HfN (P6₃/mmc, hexagonal) by GGA-PBE (remark: doubtful) → avg. Fermi velocity vF 4.991 10⁵ m/s
K₂RbBiCl₆ (Fm3̄m, cubic), pressurized to 1.5 GPa by LDA → conduction-band effective mass 0.56 m_e
ZnO, nanosheet by HSE03 → ionisation energy 5.1 eV
SnSiGe2 (C2/m), +2% biaxial strain in the (001) plane by HSE → theoretical minimum direct energy gap 0.334 eV
ordered In₀.₂Ga₀.₈N (R3m, rhombohedral), -1.5% equibiaxial strain in (0001) by LDA → lattice parameter a 3.169 Å, c lattice constant 40.00 Å, crystal density 6.643 g/cc, avg. NN distance rNN 1.933 Å, shortest In–X distance (X in the first shell) 2.054 Å, maximum first-shell In–neighbour separation r_max 2.142 Å
ordered CuIn₀.₅Al₀.₅O₂ (P3̄m1, trigonal) by SevenNet-0 (machine-learned potential) → second-order elastic constant C44 17.11 GPa, Poisson's ratio (Hill) 0.376, longitudinal sound velocity vl (polycrystalline) 5.759 km/s, aggregate shear-wave velocity VS 2.568 km/s, θD from the mean sound velocity 375.2 K
HfSnO₄ (Cmmm, orthorhombic), ε_[001] = +1%, uniaxial by GW (G₀W₀@PBE) → theoretical minimum direct energy gap 3.663 eV
CaMgZn₄As₄ (P2/m, monoclinic) by GGA-PBEsol → V/N 20 Å³/atom
ordered Hf₀.₅Zr₀.₅O₂ (P2₁/m, monoclinic), ε_[100] = +1%, uniaxial by GGA-PBEsol (remark: doubtful) → hole effective mass (harmonic mean over directions) 1.201 m_e
TiMoN₂ (P6₃/mmc, hexagonal) by GGA-PBEsol (remark: doubtful: it includes the strain energy of another functional's geometry) → formation energy from the elements -1.2 eV per atom
Hf₃WO₈ (Pmmm, orthorhombic), biaxially strained by +3% in the (001) plane, cell otherwise fixed by GGA-PBEsol → energy relative to the unstrained structure 33.86 meV per atom, avg. in-plane stress (+ = tension) 16.55 GPa
Li₂SrGeS₄ (I4̄2m, tetragonal), biaxially strained by +1.6% in the (001) plane, cell otherwise fixed by LDA → avg. NN distance rNN 2.384 Å, shortest Sr–X distance (X in the first shell) 3.085 Å, maximum first-shell Sr–neighbour separation r_max 3.110 Å
monoclinic AlNbO₄, -4.5% equibiaxial strain in (001) by SevenNet-l3i5 (machine-learned potential) → lowest ω_opt(Γ) (< 0 if imaginary) 123.3 cm-1
ZrTi₂PdSi₄ (Pm, monoclinic), ε_[010] = +3%, uniaxial by GGA-PBEsol → maximum first-shell Ti–neighbour separation r_max 2.756 Å, average lateral strain -1.231 %
rutile GeO₂ by GGA-PBE (remark: without LO-TO splitting) → highest phonon wavenumber at q = 0 (without LO–TO splitting) 786 cm-1; vs observed: highest zone-centre phonon = 870 cm⁻¹ (rutile, B2g Raman)
FeB-type YNi (Pnma, orthorhombic), +1.6% equibiaxial strain in (001) by GGA-PBEsol → maximum first-shell Y–neighbour separation r_max 2.901 Å, strain perpendicular to the (001) plane -1.863 %
ordered MoS₀.₅Se₁.₅, nanosheet, ε = +3% along the shortest lattice translation, zero transverse strain by vdW-DF-cx (remark: doubtful) → ionisation energy 5.5 eV
KScPb₂O₆ (Amm2, orthorhombic) by LDA → formation energy from the elements -1.7 eV per atom
ordered In₀.₅Al₀.₅N (P3m1, trigonal), ε_[0001] = +3%, uniaxial by PET-MAD-S 1.6 (machine-learned potential) → V/N 13 Å³/atom
WPCl (P6̄m2, hexagonal) by r²SCAN+rVV10 → average DOS within approximately ±0.2 eV of the Fermi level 0.589 states/eV per atom
rock-salt PbTe, ε_[111] = +0.75%, uniaxial by GFN1-xTB (tight binding) → V/N 30 Å³/atom; vs observed: unstrained PbTe (Fm-3m): volume = 33.60 Å³/atom (diffraction)
PbSi₄C₅ (R3m, rhombohedral), lattice parameters set to GeSi₄C₅ values by GGA-PBE → theoretical energy band gap 0.2 eV
MgSe (F4̄3m, cubic), lattice parameters set to MgS values by GGA-PBE → theoretical energy band gap 3.2 eV; vs observed: unstrained MgSe (zinc blende, F-43m): band gap = 4.05 eV (300 K)
TiW₂NbSi₄ (Pmm2, orthorhombic) by SevenNet-l3i5 (machine-learned potential) → bulk elastic modulus 155 GPa